Computed values

compound; space group; system; functional; remark; result; experiment
PbSnBi2; R3m; -; PET-OMat-S (machine-learned potential); -; V/N 34.4 A^3/atom; -
Ag1 Br6 Cs2 Y1; P4/mmm; -; DFT-PBEsol; -; "density ρ 4.427 g/cc; average nearest-neighbor distance 2.915 Å; cell parameter a 5.531 Å; c 11.55 Å; average Y-site bond length (6 nearest neighbors) 2.747 Å"; -
BaI2; P-3m1; -; PBE0@PBE; -; computed energy gap 5.13 eV; -
Cu6AuSn; P4/mmm; -; DFT-PBE; -; V/N 14.2 A^3/atom; -
fcc Ta; -; -; DFT-PBEsol; -; "density of states within about 0.2 eV of the Fermi energy 1.202 states/eV per atom; avg. Fermi velocity vF 5.714 10⁵ m/s; energy relative to the body-centred cubic (bcc) structure 260.0 meV per atom"; -
Na1 Te2 Yb1; R-3m; -; PET-OMat-S (machine-learned potential); -; V/N 31.3 A^3/atom; -
L11 PtPd; R-3m; -2% biaxial strain in the (0001) plane; EAM (force field); -; "E(ε) − E(0) 14.48 meV per atom; half-trace of the in-plane stress tensor (compression negative) -8.012 GPa"; -
ScAlN2; P4/mmm; +1.6% biaxial strain in the (110) plane; DFT-PBE; -; V/N 10.4 A^3/atom; -
ZrSSe; P-3m1; -; r²SCAN+D3(BJ); -; "density ρ 4.650 g/cc; average nearest-neighbor distance 2.626 Å; cell parameter a 3.726 Å; c 12.02 Å; average Zr-site bond length (6 nearest neighbors) 2.626 Å"; -
ordered Ge0.5Si2.5N4; Pm; -1.5% equibiaxial strain in (001); DFT-PBEsol; -; "longest N bond length in the first coordination shell 1.825 Å; relative change in the (001) interplanar spacing 1.118 %"; -
CuSnO2; -; sheet, +2% uniaxial strain along a shortest lattice vector; DFT-PBEsol; doubtful; resulting in-plane strain in the transverse direction -0.955 %; -
P2Se5; Fdd2; +2.4% biaxial strain in the (100) plane, other dimensions held; optB88-vdW; -; "E(ε) − E(0) 2.386 meV per atom; half-trace of the in-plane stress tensor (compression negative) 0.501 GPa"; -
ordered Mg0.25Zn0.75O; P3m1; -0.5% equibiaxial strain in (0001); DFT (LDA); -; "E(ε) − E(0) 0.384 meV per atom; half-trace of the in-plane stress tensor (compression negative) -1.062 GPa"; -
GeBi2SeTe3; -; sheet; DFT (LDA); doubtful; conduction band minimum below the vacuum level 4.54 eV; -
Cd3AlGaSnO8; Cm; -1% biaxial strain in the (010) plane; DFT-PBE; -; "longest Al bond length in the first coordination shell 1.958 Å; relative change in the (010) interplanar spacing 1.146 %"; -
Hg3 P4 Sb2; P-43m; -; DFT-PBE; doubtful: it includes the strain energy of another functional's geometry; formation energy from the elements 0.32 eV/atom; -
CdInGe; F-43m; -; DFT-PBE; -; "density of states within about 0.2 eV of the Fermi energy 0.602 states/eV per atom; avg. Fermi velocity vF 8.170 10⁵ m/s"; -
zinc-blende SnC; F-43m; +1.6% uniaxial strain parallel to [110]; DFT-PBEsol; -; V/N 16.1 A^3/atom; -
NiSi2; Fm-3m; -; DFT-PBEsol; -; V/N 13.0 A^3/atom; volume 13.17 Å³/atom (diffraction)
Ga1 O4 V1; P-421m; -; DFT-PBEsol; -; electron band mass 1.02 m0; -
Cl1 H1 Na2; R-3m; -; revTPSS; -; electron band mass 0.54 m0; -
B2 N1 P1; Amm2; at 3 gigapascals; r²SCAN+D4; -; computed minimum vertical band gap 1.261 eV; -
Mo2 Nb1 Ti1; C2/m; shear strain of +3% between the [001] and [010] directions; DFT-PBE; without LO-TO splitting; highest phonon wavenumber at q = 0 (without LO–TO splitting) 253 cm⁻¹; -
Mg1 O4 Sn3; -; ultrathin sheet, ε_biax = +1.5% in plane; PBE+D3(BJ); doubtful; conduction band minimum below the vacuum level 2.13 eV; -